| Formula | Symmetry | lab value | Theory | Shear modulus [GPa] | E [GPa] |
|---|---|---|---|---|---|
| orthorhombic Nb3GeN | #63 | - | r2SCAN | 101 | 264 |
| cubic HfVCo2 | #225 | - | r2SCAN | 79 | 207 |
| rhombohedral sodium nitrate | #160 | NaNO3 (nitratine, R-3c): shear modulus 12 GPa (single crystal, 298 K, isotropic average) | PBE | 8.7 | 23 |
| monoclinic Li5Be2Cd3P5 | #5 | - | r2SCAN | 47 | 113 |
| monoclinic Hf3Ni3Sb4 | #8 | - | r2SCAN+rVV10 | 63 | 160 |
| D022 VPt3 | - | - | r2SCAN | 118 | 308 |
| hexagonal YCu2 | #191 | - | PBE | 21.7 | 60 |
| rhombohedral ScBN2 | #166 | - | r2SCAN | 46 | 125 |
| cubic LuPd2Zn | #225 | - | PBE | 10.4 | 30 |
| hexagonal SmNiZn | #189 | - | PBE | 30.9 | 82 |
| FeSi-type PtAl | - | - | r2SCAN | 83.6 | 221 |
| tetragonal SrEuSi4 | #119 | - | r2SCAN | 47 | 112 |
| NiAs-type molybdenum mononitride | #194 | MoN (P63mc): shear modulus 190 GPa (ultrasonic sound velocities) | r2SCAN | 236.3 | 585 |
| tetragonal ThZnSnO | #129 | - | r2SCAN | 46 | 119 |
| full-Heusler LuPd2Sn | - | - | r2SCAN | 32 | 90 |
| tetragonal ZrTlGeTe | #129 | - | r2SCAN | 38 | 94 |